First-principles data

At the DFT-r2SCAN level, Ni3In2Se2 in R-3m (+1% biaxial strain in the (0001) plane) shows a unit-cell edge length a of 5.477 Å, a unit-cell parameter c of 14.05 Å, a calculated density of 7.693 g/cm^3, a mean NN distance of 2.414 Å, a d_min(Ni–first shell) of 2.266 Å and a largest Ni–ligand distance in the first coordination shell of 2.266 Å. In the lab, unstrained Ni3In2Se2 (R-3m) shows a = 5.42, c = 14.214 Å (powder XRD).
According to DFT-PBEsol, Mn₂GdSi₂ in I4/mmm (biaxial ε∥ = +0.8%, (001) plane) has a unit-cell edge length a of 3.889 Å, a unit-cell parameter c of 10.19 Å, a calculated density of 6.967 g/cm^3, a mean NN distance of 2.477 Å, a d_min(Si–first shell) of 2.342 Å and a largest Si–ligand distance in the first coordination shell of 2.485 Å. Experiment gives unstrained Mn2GdSi2 (I4/mmm) a = 3.948, c = 10.468 Å (powder X-ray diffraction).
According to DFT-r2SCAN, Ba₂As₂O₇ in C2/m has a unit-cell edge length a of 7.734 Å, a lattice parameter b of 10.39 Å, a unit-cell parameter c of 5.118 Å, a calculated density of 4.394 g/cm^3, a mean NN distance of 1.864 Å and a ∠(a, c) of the conventional cell of 99.46 degrees.
At the DFT-PBEsol level, Eu₂O₂Se in P3̄m1 ([112̄0] axis strained uniaxially by +1.5%) shows a unit-cell edge length a of 3.865 Å, a unit-cell parameter c of 6.915 Å, a calculated density of 7.618 g/cm^3, a mean NN distance of 2.442 Å, a d_min(Se–first shell) of 3.006 Å and a largest Se–ligand distance in the first coordination shell of 3.026 Å. In the lab, unstrained Eu2O2Se (P-3m1) shows a = 3.902 Å (single crystal, 100 K, single-crystal X-ray diffraction).
At the HSE06+D3 level, CH₅NS₂ in Pc (P = 4 GPa) shows a unit-cell edge length a of 3.776 Å, a lattice parameter b of 5.186 Å, a unit-cell parameter c of 9.966 Å, a calculated density of 1.620 g/cm^3, a mean NN distance of 1.184 Å and an average distance from the S site to the atoms in its nearest-neighbour shell of 1.659 Å.
According to DFT-r2SCAN, Nb₂Hf₂B₃ in C2/m has a unit-cell edge length a of 10.92 Å, a lattice parameter b of 3.398 Å, a unit-cell parameter c of 5.668 Å, a calculated density of 9.280 g/cm^3, a mean NN distance of 2.282 Å and a ∠(a, c) of the conventional cell of 101.8 degrees.
At the DFT-HSE06 level, Ti₂ZrCaO₇ in C2 shows a unit-cell edge length a of 6.681 Å, a lattice parameter b of 9.135 Å, a unit-cell parameter c of 5.157 Å, a calculated density of 3.643 g/cm^3, a mean NN distance of 1.881 Å and a ∠(a, c) of the conventional cell of 100.9 degrees.
According to HSE06+D3, CS₂ in Pnma has a unit-cell edge length a of 8.940 Å, a lattice parameter b of 6.871 Å, a unit-cell parameter c of 5.823 Å, a calculated density of 1.414 g/cm^3, a mean NN distance of 1.542 Å and a d_min(S–first shell) of 1.542 Å. As measured, CS2 (Cmce) has a density of 1.554 g/cm³.
According to DFT-r2SCAN, Al₆WTi in C2/m ([100] axis strained uniaxially by -1%) has a unit-cell edge length a of 9.114 Å, a lattice parameter b of 3.786 Å, a unit-cell parameter c of 7.622 Å, a calculated density of 5.443 g/cm^3, a mean NN distance of 2.683 Å and a d_min(Ti–first shell) of 2.683 Å.
At the DFT-r2SCAN level, SrCu2O2 in I41/amd (+1% biaxial strain in the (001) plane) shows a unit-cell edge length a of 5.511 Å, a unit-cell parameter c of 9.777 Å, a calculated density of 5.519 g/cm^3, a mean NN distance of 1.961 Å, a d_min(Sr–first shell) of 2.447 Å and a largest Sr–ligand distance in the first coordination shell of 2.755 Å. Experimentally, unstrained SrCu2O2 (I41/amd) has a = 5.48 Å (single crystal, X-ray diffraction) and a density of 5.54 g/cm³ (single crystal, X-ray density, X-ray diffraction).
At the r2SCAN+D3(BJ) level, C₆H₁₆ClIN₂Zn in C2/c (P = 3 GPa) shows a unit-cell edge length a of 21.50 Å, a lattice parameter b of 6.822 Å, a unit-cell parameter c of 14.10 Å, a calculated density of 2.361 g/cm^3, a mean NN distance of 1.245 Å and a d_min(Zn–first shell) of 2.053 Å.
According to DFT-r2SCAN, InSc₂O in R3̄m has a unit-cell edge length a of 3.284 Å, a unit-cell parameter c of 21.66 Å, a calculated density of 5.437 g/cm^3, a mean NN distance of 2.448 Å, a d_min(Sc–first shell) of 2.241 Å and a largest Sc–ligand distance in the first coordination shell of 2.241 Å.
At the DFT-PBEsol level, CrTlF₆ in R3̄ shows a unit-cell edge length a of 5.147 Å, a unit-cell parameter c of 14.19 Å, a calculated density of 5.669 g/cm^3 and a mean NN distance of 1.930 Å.
At the DFT-r2SCAN level, Ga₂In₃PAs₄ in Cm shows a unit-cell edge length a of 13.80 Å, a lattice parameter b of 4.160 Å, a unit-cell parameter c of 10.20 Å, a calculated density of 5.297 g/cm^3, a mean NN distance of 2.478 Å and a ∠(a, c) of the conventional cell of 119.3 degrees.
At the DFT-r2SCAN level, D019 InNi₃ (P = 8 GPa) shows a unit-cell edge length a of 5.207 Å, a unit-cell parameter c of 4.135 Å, a calculated density of 9.950 g/cm^3, a mean NN distance of 2.490 Å, a d_min(Ni–first shell) of 2.452 Å and a largest Ni–ligand distance in the first coordination shell of 2.755 Å. In experiments on InNi3 (Ni3Sn type, P63/mmc) at ambient pressure, a = 5.32, c = 4.24 Å.
According to r2SCAN+D3(BJ), C14H12O8S4 in P-1 (+0.5% uniaxial strain along [001]) has a unit-cell edge length a of 6.824 Å, a lattice parameter b of 7.755 Å, a unit-cell parameter c of 8.412 Å, a calculated density of 1.724 g/cm^3, a mean NN distance of 1.250 Å and a d_min(S–first shell) of 1.735 Å. In the lab, C14H12O8S4 (P-1) shows a = 6.867, b = 7.878, c = 8.434 Å (single crystal, 100 K, single-crystal X-ray diffraction, on the paper's own axes).
According to DFT-PBEsol, InPdSr in P6̄2m has a unit-cell edge length a of 7.534 Å, a unit-cell parameter c of 4.399 Å, a calculated density of 7.115 g/cm^3 and a mean NN distance of 2.958 Å.
At the DFT-r2SCAN level, Ga₅InB₂P₈ in R3m ([0001] axis strained uniaxially by -0.8%) shows a unit-cell edge length a of 3.747 Å, a unit-cell parameter c of 73.57 Å, a calculated density of 4.081 g/cm^3, a mean NN distance of 2.222 Å, a d_min(B–first shell) of 1.948 Å and a largest B–ligand distance in the first coordination shell of 1.949 Å.
At the DFT-r2SCAN level, IrRu₂Ti₃ in I4/mmm shows a unit-cell edge length a of 4.351 Å, a unit-cell parameter c of 18.47 Å, a calculated density of 10.22 g/cm^3, a mean NN distance of 2.656 Å, a d_min(Ti–first shell) of 2.648 Å and a largest Ti–ligand distance in the first coordination shell of 3.106 Å.
At the r2SCAN+rVV10 level, Sn₂GeS₆ in R3̄ (P = 3 GPa) shows a unit-cell edge length a of 6.144 Å, a unit-cell parameter c of 16.78 Å, a calculated density of 4.564 g/cm^3, a mean NN distance of 2.442 Å, a d_min(Ge–first shell) of 2.413 Å and a largest Ge–ligand distance in the first coordination shell of 2.413 Å.
At the DFT-PBEsol level, Al₃FeRu₄ in P4/mmm ([001] axis strained uniaxially by -2.25%) shows a unit-cell edge length a of 4.207 Å, a unit-cell parameter c of 5.806 Å, a calculated density of 8.741 g/cm^3, a mean NN distance of 2.549 Å, a d_min(Ru–first shell) of 2.542 Å and a largest Ru–ligand distance in the first coordination shell of 2.975 Å.
At the rev-vdW-DF2 level, C₂F₆S in P2₁/m shows a unit-cell edge length a of 5.661 Å, a lattice parameter b of 7.155 Å, a unit-cell parameter c of 6.174 Å, a calculated density of 2.328 g/cm^3, a mean NN distance of 1.462 Å and a ∠(a, c) of the conventional cell of 104.0 degrees.
At the DFT-HSE06 level, Sn₂PbSr₃O₉ in P3̄m1 (P = 4 GPa) shows a unit-cell edge length a of 5.762 Å, a unit-cell parameter c of 7.068 Å, a calculated density of 6.957 g/cm^3, a mean NN distance of 2.191 Å, a d_min(O–first shell) of 2.012 Å and a largest O–ligand distance in the first coordination shell of 2.086 Å.
According to DFT-r2SCAN, Ir₃Te₄ in R3̄m has a unit-cell edge length a of 3.984 Å, a unit-cell parameter c of 36.48 Å, a calculated density of 10.80 g/cm^3, a mean NN distance of 2.635 Å, a d_min(Te–first shell) of 2.666 Å and a largest Te–ligand distance in the first coordination shell of 2.689 Å.
At the DFT-PBEsol level, In₃Ag₂Ni in P3m1 shows a unit-cell edge length a of 3.153 Å, a unit-cell parameter c of 13.32 Å, a calculated density of 8.960 g/cm^3 and a mean NN distance of 2.761 Å.
According to DFT-r2SCAN, Zn₂Cd₅Se₂Te₅ in R3m ([0001] axis strained uniaxially by +1.6%) has a unit-cell edge length a of 4.436 Å, a unit-cell parameter c of 78.15 Å, a calculated density of 5.569 g/cm^3, a mean NN distance of 2.711 Å, a d_min(Se–first shell) of 2.643 Å and a largest Se–ligand distance in the first coordination shell of 2.701 Å.
At the DFT-r2SCAN level, YCuO3 in R-3c (-0.8% biaxial strain in the (0001) plane) shows a unit-cell edge length a of 5.373 Å, a unit-cell parameter c of 12.62 Å, a calculated density of 6.327 g/cm^3, a mean NN distance of 1.989 Å, a d_min(O–first shell) of 1.928 Å and a largest O–ligand distance in the first coordination shell of 1.928 Å.
According to DFT-HSE06, AlKSe₂ in I4̄2d (P = 2 GPa) has a unit-cell edge length a of 7.158 Å, a unit-cell parameter c of 8.424 Å, a calculated density of 3.447 g/cm^3, a mean NN distance of 2.579 Å, a d_min(K–first shell) of 3.196 Å and a largest K–ligand distance in the first coordination shell of 3.196 Å.
At the DFT-PBEsol level, Co₇Zr₄Ge₆ in Im3̄m shows a unit-cell edge length a of 7.776 Å, a calculated density of 8.570 g/cm^3 and a mean NN distance of 2.488 Å.
At the DFT-r2SCAN level, InPd₂Pt₃ in Fddd (biaxial ε∥ = -2%, (001) plane) shows a unit-cell edge length a of 5.573 Å, a lattice parameter b of 7.736 Å, a unit-cell parameter c of 17.34 Å, a calculated density of 16.22 g/cm^3, a mean NN distance of 2.756 Å and a d_min(Pt–first shell) of 2.738 Å.
At the DFT-HSE06 level, AuSr₂LiO₄ in P4/mmm (biaxial ε∥ = -2%, (001) plane) shows a unit-cell edge length a of 5.594 Å, a unit-cell parameter c of 3.451 Å, a calculated density of 6.812 g/cm^3, a mean NN distance of 2.136 Å, a d_min(Li–first shell) of 1.971 Å and a largest Li–ligand distance in the first coordination shell of 1.971 Å.
At the DFT-PBE level, Zr4Co3As6P2 in P-4m2 shows a unit-cell edge length a of 3.813 Å and a unit-cell parameter c of 17.30 Å.